Q: What does HSE06+BSE give for SrO [P63/mmc] (+2% biaxial strain in the (11-20) plane)?
A: The median optical transition energy E_med is 7.622 eV.

Q: What does SevenNet-0 (machine-learned potential) give for BaPbScNbO₆ [R3]?
A: The V/N is 14.3 Å³/atom.

Q: What does MACE-MPA-0 (machine-learned potential) give for Cu₄In₂SnSb [Pm]?
A: The formation energy is 0.04 eV/atom.

Task: estimate the DFT (PBEsol) result for BaMgAuSi₂ [I-4m2].
Answer: formation energy -0.49 eV/atom

Task: estimate the EAM (force field) result for NiAg₆ [I4/mmm].
Answer: V/N 16.4 Å³/atom

Task: estimate the PET-OMat-S (machine-learned potential) result for IrPd5 [C2/m] (remark: without LO-TO splitting).
Answer: highest-frequency Γ mode without LO–TO splitting 215 cm^-1

Q: What does DFT (r2SCAN) give for Zn₂CdS₃ [Cmc2₁]?
A: The computed minimum direct band gap is 2.271 eV.

Task: estimate the WC result for Ti2Mo2CN [Imm2] (-4.5% biaxial strain in the (100) plane).
Answer: electronic DOS in a window of about ±0.2 eV centered on the Fermi energy 0.752 states/eV per atom

Task: estimate the DFT (r2SCAN) result for Sn8GePb7 [P-4].
Answer: a-axis lattice constant 6.682 angstrom, lattice parameter c 13.39 angstrom, mass density 6.870 g/cc, avg. NN distance r_NN 2.849 angstrom, shortest bond length from Pb to its first coordination sphere 2.784 angstrom and longest Pb–X distance (X = first-shell neighbor) 2.982 angstrom

Task: estimate the PET-OMat-S (machine-learned potential) result for NbW₅Mo₂ [P4/mmm].
Answer: compression modulus 268 GPa

Q: What does DFT (r2SCAN) give for V5S4 [I4/m] (+1.2% biaxial strain in the (100) plane)?
A: The lattice parameter c is 3.206 angstrom, the mass density is 4.961 g/cc, the avg. NN distance r_NN is 2.348 angstrom, the shortest bond length from V to its first coordination sphere is 2.321 angstrom, the longest V–X distance (X = first-shell neighbor) is 2.626 angstrom and the out-of-plane strain normal to (100) is -1.031 %.
In experiments on unstrained V5S4 (I4/m), a = 8.988, c = 3.224 Å (diffraction).

Q: What does DFT (LDA) give for Hf₂NiSi₂ [C2/m] (remark: doubtful: it includes the strain energy of another functional's geometry)?
A: The formation energy is -0.94 eV/atom.